DFT results

ordered ScTa0.5Nb0.5O4 in C2, no. 5; SevenNet-l3i5 (machine-learned potential); volume: 11.4 Å3/atom
CoCuAl3 in I4mm; DFT-PBEsol; volume: 12.9 Å3/atom
ordered SnTe0.5Se0.5 in Pmc21, no. 26; rVV10; volume: 31.7 Å3/atom
MoFe2Al in Fm-3m, no. 225; MACE-MPA-0 (machine-learned potential) (remark: not the ground state); volume: 12.6 Å3/atom
tantalum nitride in P63/mmc, no. 194; DFT-PBE; volume: 10.8 Å3/atom [measured: volume 9.89 Å³/atom (diffraction)]
rhombohedral graphite (carbon) in R-3m, no. 166; vdW-DF-cx; volume: 8.6 Å3/atom [measured: volume 8.74 Å³/atom (diffraction)]
Ti3CN2 in Immm, -1.2% biaxial strain in the (010) plane; DFT-r2SCAN; volume: 9.5 Å3/atom
SnSi2Ge3 in Cm, no. 8; DFT-r2SCAN; volume: 23.6 Å3/atom
La2CuSnO6 in R-3, no. 148; DFT-PBE; volume: 13.3 Å3/atom
HfPtS4 in P2/m, no. 10; rev-vdW-DF2; volume: 20.4 Å3/atom
wurtzite gallium antimonide in P63mc, no. 186, +1% biaxial strain in the (0001) plane; vdW-DF-C09; volume: 29.8 Å3/atom
niobium pentoxide in I4/mmm, no. 139; DFT-PBEsol; volume: 18.8 Å3/atom [measured: Nb2O5 (C2/c): volume 11.91 Å³/atom (diffraction)]
Mn3InN in Pm-3m, no. 221; DFT-PBEsol; volume: 11.3 Å3/atom
pyrochlore lanthanum dititanate in Fd-3m, no. 227, +2% biaxial strain in the (001) plane; DFT-r2SCAN; volume: 13.2 Å3/atom [measured: unstrained La2Ti2O7 (P21): volume 12.65 Å³/atom (diffraction)]
NbHf3O8 in C222, no. 21; PET-MAD-S 1.6 (machine-learned potential); volume: 13.9 Å3/atom
ordered Ga0.75Al0.25Te0.125Se0.875 in P3m1, no. 156; PBE+D3(BJ); volume: 25.2 Å3/atom